Formula  Space group  System  experiment  Method  Remark  Result
GaAlP2  P-4m2  -  -  GGA-PBEsol  -  lowest zone-center optical phonon frequency (negative if imaginary) 116.5 cm⁻¹; κl,avg (300 K) 46.50 W/(m·K); 300 K lattice thermal conductivity (LTC) transverse to the c axis 49.78 W/(m·K); c-axis component of the lattice thermal conductivity tensor at 300 K 39.95 W/(m·K); average lattice thermal conductivity of the isotopically pure crystal at 300 K 47.57 W/(m·K)
GeSn2Se6  C2/m  -  -  SCAN+rVV10  -  volume 25.5 Å³ per atom
NbFe2In  Fm-3m  -1% isotropic strain within the (110) plane  -  r²SCAN  -  lowest zone-center optical phonon frequency (negative if imaginary) 197.3 cm⁻¹
YLaNi4Ga2  P-6m2  -  -  SOGGA  -  electronic density of states near the Fermi level (within about 0.2 eV) 0.606 states/eV per atom
InGa2BSb4  Pm  +2% isotropic strain within the (001) plane  -  GGA-PBEsol  doubtful: the average over energy may be far from the value at the Fermi level itself, and can even change the other way  electronic density of states near the Fermi level (within about 0.2 eV) 0.074 states/eV per atom
CsK2Cl3  P-3m1  -  -  r²SCAN  without LO-TO splitting  highest optical phonon frequency at Γ 178 cm⁻¹
K3Cu3P2  R-3m  -  a = 5.72, c = 19.93 Å (diffraction)  GGA-PBEsol  -  unit-cell edge length a 5.607 Å; lattice parameter c 19.82 Å; density 3.414 g/cc; mean nearest-neighbour (NN) spacing 2.652 Å
Rh3PtAl4  Pmmm  at 6 GPa  -  BEEF-vdW  -  electronic density of states near the Fermi level (within about 0.2 eV) 0.280 states/eV per atom
NiSnGe  F-43m  -  -  GGA-PBEsol  -  ΔHf -0.20 eV/atom
YAgP  P-6m2  -  -  GGA-PBEsol  -  θD from the mean sound velocity 331.3 K
Ag2HgSnS3Te  Cm  -  -  r2SCAN50  -  volume 26.4 Å³ per atom
Ca4AsSeSCl  I-4m2  -  -  HSE  -  computed min. direct gap 2.273 eV
Al2AsSb  P-4m2  -  -  DFT-LDA  -  harmonic mean of the directional hole effective masses 0.194 m_0; G_VRH 35.20 GPa; VRH-averaged elastic modulus E 89.31 GPa; C11 118.5 GPa; C12 26.55 GPa
RhPt3  Pmmm  -  -  r²SCAN  -  θD from the mean sound velocity 283.8 K
Ga2N  R-3m  -  -  r2SCAN+SOC  -  electronic density of states near the Fermi level (within about 0.2 eV) 0.177 states/eV per atom
Ge6SiC  P3m1  -1.5% isotropic strain within the (0001) plane  -  GFN1-xTB (tight binding)  -  computed energy gap 0.00 eV